At the PET-OMat-S (machine-learned potential) level, ordered CoSi0.25Ge0.75 (Pm) shows a ΔEf of -0.27 eV/atom.

At the DFT (LDA) level, Ag3Li3Cl5Br (P3m1) shows a ΔEf of -1.35 eV/atom.

At the DFT (LDA) level, 2H-TaSe2 (P63/mmc) (remark: doubtful: it includes the strain energy of another functional's geometry) shows a ΔEf of -0.83 eV/atom.

According to revTPSS, Mo2Ti2Ge3Si5 (Amm2) (remark: doubtful: it includes the strain energy of another functional's geometry) has a ΔEf of -0.51 eV/atom.

According to MACE-MPA-0 (machine-learned potential), CuMgO2 (P-6m2) has a ΔEf of -1.68 eV/atom.

At the RPBE+D3 level, GaCuS2 (Pmn21) shows a ΔEf of -0.29 eV/atom.

According to optB88-vdW, Pt2TaTe6 (C2/m) has a ΔEf of -0.23 eV/atom.

According to PET-MAD-S 1.6 (machine-learned potential), Ga3PSb2 (P3m1) has a ΔEf of -0.26 eV/atom.

At the PBE+U level, CrNiO3 (R-3) shows a ΔEf of -1.68 eV/atom.

According to RPBE, rutile GeO2 (remark: doubtful: it includes the strain energy of another functional's geometry) has a ΔEf of -1.40 eV/atom. Experimentally, it has a formation enthalpy of -580.1 kJ/mol (298.15 K).

At the RPBE level, Ti2NbSr3O9 (P4/mmm) (remark: doubtful: it includes the strain energy of another functional's geometry) shows a ΔEf of -2.88 eV/atom.

At the DFT (r2SCAN) level, PbSiCSn (P3m1) shows a ΔEf of 0.55 eV/atom.